First-principles data

Compound & Space group & System & Functional & Remark & Result & lab value \\
\hline
cubic VN & - & - & CHGNet 0.3.0 (machine-learned potential) & - & volume 8.8 Å³ per atom & volume 8.82 Å³/atom (293 K, diffraction) \\
Ru$_{5}$HfN$_{6}$ & P$\bar{6}$m2 & - & PBEsol & - & volume 13.3 Å³ per atom & - \\
Au$_{2}$PtAg & P$\bar{6}$m2 & - & LDA & - & formation energy 0.00 eV per atom & - \\
GaIn$_{2}$PAs$_{2}$ & P3m1 & - & r2SCAN & - & volume 25.7 Å³ per atom & - \\
VCl & Fm-3m & - & LDA (VWN) & not the ground state & magnetic moment 1.83 μB per atom & - \\
CrTiCN & P4/mmm & - & PBE & not the ground state & density of states within about 0.2 eV of the Fermi level 0.571 states/eV per atom; mean Fermi velocity 3.029 10⁵ m/s; spin polarisation near the Fermi level 53.70 %; shear modulus (Hill average) 172.9 GPa; Young's modulus (Hill average) 419.0 GPa; elastic constant C11 468.5 GPa & - \\
GeSi4C5 & R3m & - & rev-vdW-DF2 & - & volume 10.8 Å³ per atom & - \\
Zr$_{3}$Hf$_{2}$Se$_{10}$ & C2/m & under uniaxial strain of +0.75% in the [010] direction & PBE & doubtful & density of states within about 0.4 eV of the Fermi level 0.337 states/eV per atom & - \\
SnPbS2 & R-3m & - & PBEsol & - & calculated band gap 0.00 eV & SnPbS2 (Pnma): optical gap 1.05 eV \\
HgPbTe$_{2}$ & R$\bar{3}$m & - & r2SCAN & - & formation energy -0.24 eV per atom & - \\
NbTaLi$_{2}$O$_{6}$ & R$\bar{3}$ & at p = 4 GPa & r2SCAN & - & calculated band gap 3.29 eV & - \\
HfSi$_{2}$O$_{6}$ & C2 & - & r2SCAN & doubtful: it includes the strain energy of another functional's geometry & formation energy -3.22 eV per atom & - \\
Sr$_{2}$KAsBr$_{2}$ & P$\bar{6}$m2 & - & PBEsol & doubtful & mean electronic relative permittivity 5.626; long-wavelength refractive index (mean over directions) 2.372 & - \\
SnGe$_{7}$Se$_{5}$Te$_{3}$ & Pm & +4.5% biaxial (001) strain at constant perpendicular cell length & rev-vdW-DF2 & - & energy relative to the unstrained cell 25.80 meV/atom; mean in-plane stress, positive in tension 3.125 GPa & - \\
TiHfSi$_{2}$ & Cmmm & - & optB86b-vdW & - & volume 16.0 Å³ per atom & - \\
Ba2TiMoO6 & P4/mmm & -1.5% biaxial strain in the (001) plane & PET-OMAD-S (machine-learned potential) & - & volume 12.5 Å³ per atom & - \\